According to Boltzmann equation in r2SCAN+rVV10, with P's mass set to 74.9, orthorhombic InSiP (space group Imm2, #44) (temperature: 300, mass of: P, mass: 74.9) has an average lattice thermal conductivity at room temperature (BTE, r2SCAN) with the atomic mass of one element changed of 23.70 W/mK, a largest eigenvalue of κ_lat (r2SCAN, phonon BTE, T = 300 K, one element's mass altered) of 28.49 W/mK, a smallest principal component of the lattice thermal conductivity tensor at room temperature from the Boltzmann transport equation with r²SCAN and a modified mass for one element of 20.40 W/mK, a κL,max/κL,min at room temperature (r²SCAN, BTE, mass of one element modified) of 1.40, a mean phonon thermal conductivity of the isotopically pure crystal at room temperature from the Boltzmann transport equation in r2SCAN, with the mass of one element altered of 23.84 W/mK and an average frequency-normalised phonon broadening at room temperature from Boltzmann transport in r2SCAN with a modified mass for one element of 0.46 %.
According to DFT-r2SCAN, a (010) slab of orthorhombic HgFe₂Sc₆ (space group Immm, #71) has a surface energy of 1.45 J/m^2.
When BaY2F8 (C2/m) is measured, the thermal conductivity is 3.5 W/(m K) (monoclinic, 300 K). According to DFT-HSE06, monoclinic BYF (space group C2/m, #12) (temperature: 300) has a κph at room temperature along the most thermally conductive direction, from the BTE at the HSE06 level of 2.81 W/mK, an average isotopically pure lattice thermal conductivity at room temperature (BTE, HSE06) of 2.33 W/mK, a HSE06-BTE ratio of four-phonon to total scattering for heat-conducting modes at room temperature of 12.0 %, a phonon MFP at 50% of cumulative κL at room temperature from the HSE06 Boltzmann transport equation of 5.2 nm, a phonon thermal conductivity along a at room temperature from the BTE with HSE06 force constants of 2.52 W/mK and a BTE-calculated LTC along the b axis at room temperature using HSE06 of 2.01 W/mK.
At the Meep, on r2SCAN level, monoclinic ZrLa₄N₅ (space group C2/m, #12) shows a 248 nm extinction ratio as a wire-grid polarizer of 36.6 dB and a transmission of the wire grid at 248 nm of 42 %.
According to DFT-r2SCAN, Sc4GaS3 (space group C2/m) has a net magnetic moment μ of 0.00 Bohr magnetons per atom.
According to strained cells' stresses (r2SCAN+rVV10), trigonal barium zinc oxide (space group P3₁21, #152) (temperature: 300, carriers: electrons, doping: 19) has a longitudinal elastic modulus (AMSET input) of 145 GPa.
At the DFT-r2SCAN level, cubic WV₃ (space group Fm3̄m, #225) shows a rigidity modulus of 57 GPa and an elastic modulus (E) of 156 GPa.
According to DFT-HSE06, Dy2ZrS5 (space group Pnma) (remark: 4f moments left out) has a net magnetic moment μ of 0.00 Bohr magnetons per atom.
According to vdW-DF3-opt2, tetragonal ZnCa₂ (space group I4/mmm, #139) has a net magnetic moment μ of 0.00 Bohr magnetons per atom.
According to DFT-r2SCAN, tetragonal Be₃AuIr₂ (space group P4/mmm, #123) has a density ρ of 14.69 g cm⁻³, an energy relative to the most stable decomposition products of -16 meV per atom, an energy of cohesion of 5.36 eV/atom and a DOS at EF of 0.17 per eV per atom.
According to DFT-HSE06, rhombohedral CaK₂P₂O₆ (space group R3̄m, #166) has a calculated band gap of 6.26 eV.
In the lab, PtFe3 (Cu3Au (L1_2) type, ordered, Pm-3m) shows a saturation moment per atom of 2.2 μB (extrapolated to 0 K, magnetization). According to DFT-r2SCAN, hexagonal PtFe₃ (space group P6₃/mmc, #194) has a net magnetic moment μ of 2.36 Bohr magnetons per atom.
According to r2SCAN+rVV10, alpha-cadmium indium selenide has a rigidity modulus of 17 GPa and an elastic modulus (E) of 44 GPa.
In experiments on BiFeO3 (R3c), the thermal conductivity is 2.17 W/(m K) (295 K, optothermal Raman thermometry). According to r2SCAN+U, rhombohedral BFO (space group R3c, #161) (temperature: 300) (remark: without scattering by spins) has a phonon thermal conductivity κph in the direction where it is highest, from the Boltzmann equation with r2SCAN+U at room temperature of 3.82 W/mK, a κl,avg (300 K, isotopically pure, BTE, r²SCAN+U) of 3.77 W/mK, an a-axis lattice thermal conductivity κ_lat at room temperature (r2SCAN+U, phonon BTE) of 3.82 W/mK, a κ_lat,b (300 K, BTE, r²SCAN+U) of 3.82 W/mK and a lattice thermal conductivity along the c axis at room temperature (BTE, r2SCAN+U) of 3.67 W/mK.
According to r2SCAN+rVV10, K4MgCl6 (space group Im-3m) has a density ρ of 1.93 g cm⁻³, an energy relative to the most stable decomposition products of 65 meV per atom and an energy of cohesion of 3.45 eV/atom.
According to DFT-r2SCAN, a (101̄) slab of monoclinic Al₂Sr₃Ge₄ (space group C2/m, #12) has a workfunction of 2.46 eV.